Computed values

With DFT (PBE), we obtain for W2CuAl5 (P4/mmm, no. 123) (biaxial ε_∥ = -1.6%, (110) plane) a lattice constant a of 3.762 Å, a lattice constant c of 8.118 Å, a density of 8.182 g/cm³, a mean distance to the nearest neighbour of 2.632 Å, a shortest distance from W to its first shell of neighbours of 2.632 Å and a longest distance from W to its first shell of neighbours of 2.829 Å.
As measured, unstrained BN (hexagonal, P63/mmc) has a static permittivity of 4.15 (ceramic, 298 K, hot-pressed, 100 Hz to 100 MHz). Calculations on wurtzite BN (-0.8% [11-20] uniaxial strain) with DFT (PBE) yield a static permittivity of 6.9.
Calculations on ZrN (P6_3/mmc, no. 194) with AM05 (remark: doubtful) yield a mean Fermi velocity of 4.619 10⁵ m/s.
With AM05, we obtain for Ni3CuBi2 (P-6m2, no. 187) a density of states within about 0.2 eV of the Fermi level of 0.622 states/eV per atom.
With PBE+U, we obtain for Y2NiSi4O12 (C2/m, no. 12) a volume of 12.6 Å³/atom.
Calculations on Ti4C3 (R-3m, no. 166) with PET-MAD-S 1.6 (machine-learned potential) yield an energy of formation of -0.68 eV/atom.
Calculations on BaPtSb (P-6m2) with PET-MAD-S 1.6 (machine-learned potential) yield a lowest optical phonon at the zone centre (negative if imaginary) of 51.59 cm⁻¹.
Calculations on PbMg2N2 (P-3m1, no. 164) (at the lattice parameters of CaMg2N2) with PET-OMat-S (machine-learned potential) yield a lowest optical phonon at the zone centre (negative if imaginary) of 92.50 cm⁻¹.
Calculations on GeSiO4 (Imm2, no. 44) (P = 2.5 GPa) with r2SCAN meta-GGA yield a volume of 17.6 Å³/atom.
Calculations on HgClI (P-4m2) with SevenNet-l3i5+D3(BJ) (machine-learned potential) (remark: doubtful: it relaxed to a cell whose proportions differ from the given one's by over 8%) yield a volume of 35.6 Å³/atom.
As measured, Mg2Si (Fm-3m) has a volume of 21.34 Å³/atom (diffraction). With r2SCAN meta-GGA, we obtain for Mg2Si (Fm-3m, no. 225) a volume of 21.1 Å³/atom.
With DFT-LDA, we obtain for Ge5Si (P-3m1, no. 164) (biaxial ε_∥ = -3%, (0001) plane) a volume of 21.0 Å³/atom.
With PW91, we obtain for PbSiGe2 (P-4m2, no. 115) (+1% [110] uniaxial strain) (remark: doubtful) a density of states within about 0.2 eV of the Fermi level of 0.080 states/eV per atom.
Calculations on Mo3TaS8 (P-6m2, no. 187) with PBE+D3(BJ) yield an energy of formation of -1.05 eV/atom.
With optB88-vdW, we obtain for HfSnS4 (P-3m1, no. 164) (+0.8% [11-20] uniaxial strain) (remark: doubtful) a mean electron mass of 0.47 m_e.
Calculations on CaFCl (P4/nmm, no. 129) (biaxial ε_∥ = +0.75%, (001) plane) with PBEsol0 yield a calculated band gap of 7.81 eV.
With DFT (PBEsol), we obtain for LiInV2O6 (P4/mmm, no. 123) an energy of formation of -2.04 eV/atom.
Calculations on Rb2TaNbO6 (Pmm2, no. 25) with SevenNet-l3i5 (machine-learned potential) (remark: without LO-TO splitting) yield a top optical phonon of 857 cm-1.
Calculations on GaGe11 (Cm, no. 8) with PET-MAD-S 1.6 (machine-learned potential) (remark: doubtful: it relaxed to a cell whose proportions differ from the given one's by over 8%) yield a lowest optical phonon at the zone centre (negative if imaginary) of 26.88 cm⁻¹.
Calculations on LiCH3O3 (Pna21) (at 2 GPa) with PET-OMat-S+D3(BJ) (machine-learned potential) yield a volume of 8.7 Å³/atom.
With DFT (PBEsol), we obtain for a 2D sheet of GeSb2Se4 (remark: doubtful) an electron affinity of 5.75 eV.
With DFT (PBEsol), we obtain for InB3N2P2 (Amm2, no. 38) a calculated band gap of 0.00 eV.
With PET-MAD-S 1.6 (machine-learned potential), we obtain for K2BiCPO7 (P2_1/m, no. 11) (under uniaxial strain of +4.5% in the [100] direction, other dimensions fixed) an energy relative to the unstrained cell of 5.157 meV/atom and a uniaxial stress, positive in tension of 2.067 GPa.
Calculations on InGa4Sb3As2 (R3m, no. 160) with PET-OMAD-S (machine-learned potential) yield an elastic constant C44 of 23.42 GPa.